## CrB-type yttrium monosilicide [Cmcm, no. 63], (100)-plane biaxial strain: -1.2%
MACE-MPA-0 (machine-learned potential) results
energy difference ΔE with respect to the unstrained lattice: 3.133 meV atom⁻¹
mean biaxial stress (tension positive): -1.972 GPa

## In$_{2}$GaSb$_{2}$Bi [Cm, no. 8]
GGA-PBE results
lowest zone-centre optic mode frequency (negative when imaginary): 30.48 1/cm

## In$_{3}$TlP$_{4}$ [P3m1, no. 156]
GGA-PBEsol results
density: 5.416 g/cm³
mean nearest-neighbour distance: 2.553 Å
lattice parameter a: 4.171 Å
length of lattice vector c: 13.69 Å
mean P-site bond distance (CN = 4): 2.559 Å

## ordered CdSe$_{0.2}$Te$_{0.8}$ [R3m, no. 160], (0001)-plane biaxial strain: -3.6%
SCAN results
calculated smallest direct gap: 0.574 eV
experimental value: unstrained CdSe0.2Te0.8 (alloy, F-43m): band gap = 1.43 eV (photoluminescence)

## ordered Hf$_{0.5}$Ti$_{0.5}$Se$_{2}$, isolated sheet
GGA-PBEsol results
mean nearest-neighbour distance: 2.572 Å
thickness t measured between outermost atomic centres: 3.164 Å
lattice parameter a: 3.596 Å
length of lattice vector b: 6.228 Å
mean Ti-site bond distance (CN = 6): 2.560 Å

## ordered ScIn$_{0.5}$Ga$_{0.5}$S$_{3}$ [R3, no. 146]
vdW-DF-cx results
bulk elastic modulus: 84 GPa

## AlNbN$_{2}$ [P3m1, no. 156], fixed NbVN$_{2}$ cell
MS2 results
D(E) averaged from about 0.2 eV below to about 0.2 eV above E$_{F}$: 0.514 states/eV per atom
mean Fermi speed: 2.929 10⁵ m/s

## ordered Mg$_{0.125}$Cd$_{0.375}$Zn$_{0.5}$O [Pm, no. 6], uniaxial [001] strain of +2.25%
GGA-PBEsol results
maximum first-shell bond length around oxygen: 2.225 Å
average transverse strain: -0.853 %